SbSeCl (P63mc), atomically thin sheet, 1 layer thick by evGW0@r²SCAN -> calculated smallest direct gap 3.179 eV
NiAl3Te4Br4 (P1) by DFT-LDA -> magnetic moment 0.07 μB per atom
Cu2TlCsCl4 (I222) by HSE06 hybrid DFT -> lattice constant a 7.568 Å, lattice constant b 7.998 Å, lattice constant c 8.740 Å, density 3.805 g/cm³, mean distance to the nearest neighbour 2.443 Å, shortest distance between two atoms 2.121 Å
In2Te4S (C2/m) by r²SCAN+D4 (remark: doubtful: it includes the strain energy of another functional's geometry) -> energy of mixing from In2Te5 and In2S5 in the C2/m structure 110.8 meV/atom
AlIn3N2As2 (Cm) by r2SCAN meta-GGA -> calculated band gap 0.00 eV
Ga2Sc3N5 (Immm) by r²SCAN+D3(BJ) -> volume 10.6 Å³ per atom
CaCs2H4 (I4/mmm) by PBEsol0 -> calculated widest gap near the Fermi level 4.634 eV, calculated gap between filled and empty levels 4.634 eV
TaMo2VS8 (P-6m2), v_S[0] (site 1 of 4), 36-atom host supercell, chemical potentials taken from the elemental phases by HSE06+D3(BJ) (remark: doubtful: it includes the strain energy of another functional's geometry) -> formation energy 3.67 eV
InAg2Y (Fm-3m), (110) surface, 9.7 Å thick film by HSE06 hybrid DFT -> density of states within about 0.2 eV of the Fermi level 0.449 states/eV per atom
Al5AuPtLa (Imm2), Sr_La, substitution level 1/4 by MS0 (remark: doubtful: it includes the strain energy of another functional's geometry) -> substitution energy 0.67 eV
Ag8Y3 (C2/m), (110) surface, 7.6 Å thick film by r2SCAN meta-GGA -> calculated band gap 0.00 eV
PdNbZr2 (P4/mmm), (110) surface, 9.5 Å thick film by HSE06 hybrid DFT -> density of states within about 0.2 eV of the Fermi level 0.806 states/eV per atom
LaCa4Se5 (I4/mmm), (110) surface, 8.9 Å thick film by DFT (PBEsol) -> density of states within about 0.2 eV of the Fermi level 0.193 states/eV per atom
Mg2Ge (P-62m), (10-10) surface, 12.3 Å thick film by HSE12 -> calculated band gap 0.00 eV; vs measured: bulk Mg2Ge (Fm-3m): band gap 0.55 eV (polycrystal, thermal gap, extrapolated to 0 K)
AuCl2 (Cmce) by r²SCAN+D3(BJ) -> volume 24.7 Å³ per atom; vs measured: AuCl2 (P-1): volume 25.38 Å³/atom (diffraction)
HgPd (P213), (001) surface, 10.4 Å thick film by r2SCAN meta-GGA -> mean distance to the nearest neighbour 2.723 Å, distance between the film's outermost nuclei 8.918 Å, shortest distance between two atoms 2.642 Å
CaBaGeS4 (P21/m), Ge_Ca[0], 56-atom host supercell, chemical potentials taken from the elemental phases by r²SCAN+SOC (remark: doubtful: it includes the strain energy of another functional's geometry) -> formation energy 4.77 eV
Rh3Cu (I4/mmm) by EV93 -> density of states within about 0.2 eV of the Fermi level 1.545 states/eV per atom
Sn2IrLa6 (P-62m) by vdW-DF-cx -> calculated band gap 0.00 eV
BiCuAuIn (P3m1), V_Cu[0], 36-atom host supercell by r²SCAN+SOC -> density of states within about 0.4 eV of the Fermi level 0.357 states/eV per atom
Ag2KSbSe4 (I-42m), V_K[0], 32-atom host supercell, chemical potentials taken from the elemental phases by PET-OMAD-S (machine-learned potential) -> formation energy 2.81 eV
PtMoHf2Si2 (Pmc21), (010) surface, 15.4 Å thick film by MACE-MPA-0 (machine-learned potential) -> surface energy 2.31 J/m²
GaPt5P (P4/mmm), Pt_i[0], 28-atom host supercell by r²SCAN+SOC -> density of states within about 0.4 eV of the Fermi level 0.337 states/eV per atom
Pd6InSb (I4/mmm) by HSE06 hybrid DFT -> formation energy -0.49 eV per atom
Cu4Pt3 (C2/m), (100) surface, 10.4 Å thick film by r2SCAN meta-GGA -> mean distance to the nearest neighbour 2.554 Å, distance between the film's outermost nuclei 9.463 Å, shortest distance between two atoms 2.526 Å
Pd3NiRh8Ti4 (I4/mmm) by PET-OMat-S (machine-learned potential) -> transverse speed of sound in a polycrystal 3.265 km/s, elastic Debye temperature 446.8 K
CrInCuS4 (Imma), Cu_Cr[0], 28-atom host supercell, chemical potentials taken from the elemental phases by DFT (PBEsol) -> formation energy 2.05 eV
Bi6AgPt (R-3), (11-20) surface, 10.5 Å thick film by MGGAC -> calculated band gap 0.00 eV
Ga4Al2PAs5 (R3), neutral Al vacancy (site 2 of 2), 48-atom cell by DFT-LDA (remark: doubtful: the moment doesn't fit the electron count, so bands are partly filled on this k-mesh) -> net spin moment of the cell 0.560 μB, largest spin moment on one atom 0.044 μB
PbSnS2 (C2/m), neutral Pb-on-S antisite (site 4 of 4), 48-atom cell, from the pure elements by r2SCAN meta-GGA (remark: doubtful: the cells may differ in a second way, such as a distortion that only some of them made, so their differences needn't come from the stated change) -> formation energy 2.43 eV
Cu2Pd4CaSr3Ge6 (Cm) by HSE06 hybrid DFT -> density of states within about 0.4 eV of the Fermi level 0.384 states/eV per atom, energy of mixing from Ca2Pd2CuGe3 and Sr2Pd2CuGe3 in the Amm2 structure -0.558 meV/atom
NiW9Si6 (C2), V_Si[0] (next to 2 Si and 8 W), 32-atom host supercell, chemical potentials taken from the elemental phases by r²SCAN+rVV10 (remark: doubtful: it includes the strain energy of another functional's geometry) -> formation energy 1.79 eV